Calculated properties

Compound & Space group & Case & Theory & Remark & Result & experimental value \\
\hline
HfZrTi$_2$O$_8$ & #38 & - & GGA-PBEsol & doubtful & orientationally averaged effective hole mass (harmonic average) 1.147 m₀ & - \\
ScGe2SbTe5 & P3m1 & - & rev-vdW-DF2 & - & orientationally averaged effective hole mass (harmonic average) 0.127 m₀ & - \\
LaScO3 & P3m1 & - & PW91 & - & orientationally averaged effective hole mass (harmonic average) 1.944 m₀ & - \\
In$_4$GaAlP$_6$ & #8 & - & PBE+D3(BJ) & - & orientationally averaged effective hole mass (harmonic average) 0.182 m₀ & - \\
Sb4S4BrI3 & Pm & - & PBE+D3 & - & orientationally averaged effective hole mass (harmonic average) 1.008 m₀ & - \\
Ca$_2$In$_2$O$_5$ & #46 & - & r²SCAN & doubtful & orientationally averaged effective hole mass (harmonic average) 0.916 m₀ & - \\
10H-zinc(II) sulfide & - & ε$_{biax}$ = -1.6% in the (0001) plane & r²SCAN & - & orientationally averaged effective hole mass (harmonic average) 0.470 m₀; energy difference ΔE with respect to the unstrained lattice 5.381 meV atom⁻¹; mean in-plane stress σ$_∥$ (positive = tensile) -2.701 GPa & unstrained ZnS (phase not stated): hole mass = 0.59 m_e \\
CaH$_2$O$_2$ & #164 & ε$_{biax}$ = +0.75% in the (0001) plane & rSCAN & - & orientationally averaged effective hole mass (harmonic average) 1.322 m₀ & - \\
SSi$_3$O$_8$ & #5 & - & GGA-PBE & doubtful & orientationally averaged effective hole mass (harmonic average) 5.065 m₀ & - \\
Sc$_2$O$_2$Se & #139 & - & AM05 & - & orientationally averaged effective hole mass (harmonic average) 0.473 m₀; VRH shear modulus G 33.40 GPa; aggregate Young's modulus Y (VRH) 90.22 GPa; elastic modulus C$_{11}$ 237.0 GPa; elastic modulus C$_{12}$ 59.10 GPa & - \\
InGaScAlS6 & R3 & - & GGA-PBE & - & orientationally averaged effective hole mass (harmonic average) 0.922 m₀ & - \\
ZrGeSi$_2$O$_8$ & #10 & ε$_{biax}$ = +2% in the (100) plane & GGA-PBE & - & orientationally averaged effective hole mass (harmonic average) 1.837 m₀; energy difference ΔE with respect to the unstrained lattice 9.287 meV atom⁻¹; mean in-plane stress σ$_∥$ (positive = tensile) 7.694 GPa & - \\
KLiH2O2 & Amm2 & at 6 GPa & GGA-PBE & - & orientationally averaged effective hole mass (harmonic average) 1.323 m₀ & - \\
rutile nickel difluoride & #136 & - & r²SCAN & - & orientationally averaged effective hole mass (harmonic average) 6.107 m₀; VRH shear modulus G 42.68 GPa; aggregate Young's modulus Y (VRH) 115.4 GPa; maximum local spin moment 1.739 μB; Poisson's ratio (Voigt–Reuss–Hill average) 0.352 & shear modulus = 45.2 GPa (single crystal, Voigt-Reuss-Hill average of measured single-crystal constants), ordered moment = 1.99 μB (for Ni, at a low temperature), Poisson's ratio = 0.331 (rutile, 300 K, Hill average from single-crystal elastic constants, ultrasonic pulse) \\
lanthanum lutetium oxide (LaLuO$_3$) & #156 & - & LDA & doubtful & orientationally averaged effective hole mass (harmonic average) 1.087 m₀ & - \\
BaCaTi$_2$O$_6$ & #123 & +4.5% equibiaxial strain in (110), other strain components zero & r²SCAN & doubtful & orientationally averaged effective hole mass (harmonic average) 1.269 m₀ & - \\
InGa$_2$N$_3$ & #146 & ε$_{biax}$ = -1.2% in the (0001) plane & GGA-PBE & - & orientationally averaged effective hole mass (harmonic average) 0.256 m₀; energy difference ΔE with respect to the unstrained lattice 4.051 meV atom⁻¹; mean in-plane stress σ$_∥$ (positive = tensile) -4.024 GPa & - \\
pyrophanite (MnTiO3) & R-3 & - & WC & not the ground state; doubtful & orientationally averaged effective hole mass (harmonic average) 2.320 m₀ & - \\
YAlGa$_2$N$_4$ & #82 & - & r²SCAN & - & orientationally averaged effective hole mass (harmonic average) 1.742 m₀ & - \\
MgZnO$_2$ & #160 & - & GGA-PBE & doubtful & orientationally averaged effective hole mass (harmonic average) 0.717 m₀ & - \\
Cd7HgSe8 & P3m1 & - & LAK & - & orientationally averaged effective hole mass (harmonic average) 0.322 m₀ & - \\
tantalum(V) oxide (Ta$_2$O$_5$) & #59 & - & r²SCAN & - & orientationally averaged effective hole mass (harmonic average) 2.150 m₀ & - \\
ZrSnS$_4$ & - & free-standing 2D crystal & GGA-PBE & - & orientationally averaged effective hole mass (harmonic average) 0.344 m₀ & - \\
YInN$_2$ & #65 & - & GGA-PBEsol & - & orientationally averaged effective hole mass (harmonic average) 0.493 m₀ & - \\